When monoclinic ordered Sn<sub>0.5</sub>Ge<sub>0.5</sub>Se<sub>2</sub> (P2<sub>1</sub>/c) (+1.6% uniaxial deformation along [010], cell otherwise fixed) is calculated with LDA (remark: doubtful), the N(E) within ~0.4 eV of E<sub>F</sub> is 0.257 states/eV per atom.
When Heusler MnPd2Sb (Fm-3m) is calculated with PBE, the N(E) within ~0.4 eV of E<sub>F</sub> is 0.452 states/eV per atom, the spin polarization near E<sub>F</sub> is -10.41 % and the largest atomic spin magnetic moment is 4.044 μ_B. Measurements on MnPd2Sb (Fm-3m) find an ordered moment of 4.4 μB (for Mn, magnetic and neutron diffraction study).
We ran PBE on GdS (Fm-3m) and found that its N(E) within ~0.4 eV of E<sub>F</sub> is 0.873 states/eV per atom and its largest atomic spin magnetic moment is 6.883 μ_B.
We ran PBEsol on monoclinic CoNiRu<sub>2</sub>Si<sub>8</sub> (Cm) (-3% strain applied along the [001] axis) and found that its N(E) within ~0.4 eV of E<sub>F</sub> is 0.305 states/eV per atom, its energy relative to the unstrained structure is 7.251 meV per atom and its uniaxial stress (tension positive) is -5.599 GPa.
We ran PBEsol on Co2NiPt2CuAl6 (Pmm2) (+0.8% uniaxial strain along [001]) and found that its N(E) within ~0.4 eV of E<sub>F</sub> is 0.388 states/eV per atom, its energy relative to the unstrained structure is 0.454 meV per atom and its uniaxial stress (tension positive) is 1.550 GPa.
We ran PBEsol on monoclinic CoFe<sub>3</sub>Ni<sub>8</sub> (P2/m) and found that its N(E) within ~0.4 eV of E<sub>F</sub> is 0.838 states/eV per atom, its spin polarization near E<sub>F</sub> is -55.53 % and its largest atomic spin magnetic moment is 2.894 μ_B.
When orthorhombic N<sub>6</sub>Nb<sub>5</sub>Zr (Cmmm) (at 9 GPa) is calculated with PBE, the N(E) within ~0.4 eV of E<sub>F</sub> is 0.445 states/eV per atom.
When trigonal ordered HfW<sub>0.5</sub>Mo<sub>1.5</sub>N<sub>3</sub> (P3m1) is calculated with SCAN, the N(E) within ~0.4 eV of E<sub>F</sub> is 0.343 states/eV per atom.
We ran r2SCAN on monoclinic Al<sub>6</sub>Te<sub>7</sub> (P2<sub>1</sub>/m) (with the lattice vectors of Al<sub>6</sub>Se<sub>7</sub>) and found that its N(E) within ~0.4 eV of E<sub>F</sub> is 0.193 states/eV per atom.
When orthorhombic ordered W<sub>0.5</sub>Mo<sub>0.5</sub>Si<sub>2</sub> (Cmme) is calculated with TPSS, the N(E) within ~0.4 eV of E<sub>F</sub> is 0.113 states/eV per atom.
We ran PBEsol on trigonal CN<sub>5</sub>Ti<sub>6</sub> (P-3m1) (with the lattice vectors of Hf<sub>6</sub>CN<sub>5</sub>) and found that its N(E) within ~0.4 eV of E<sub>F</sub> is 0.521 states/eV per atom.
When trigonal C<sub>2</sub>N<sub>2</sub>Nb<sub>3</sub>Ti (P3m1) is calculated with rSCAN, the N(E) within ~0.4 eV of E<sub>F</sub> is 0.484 states/eV per atom.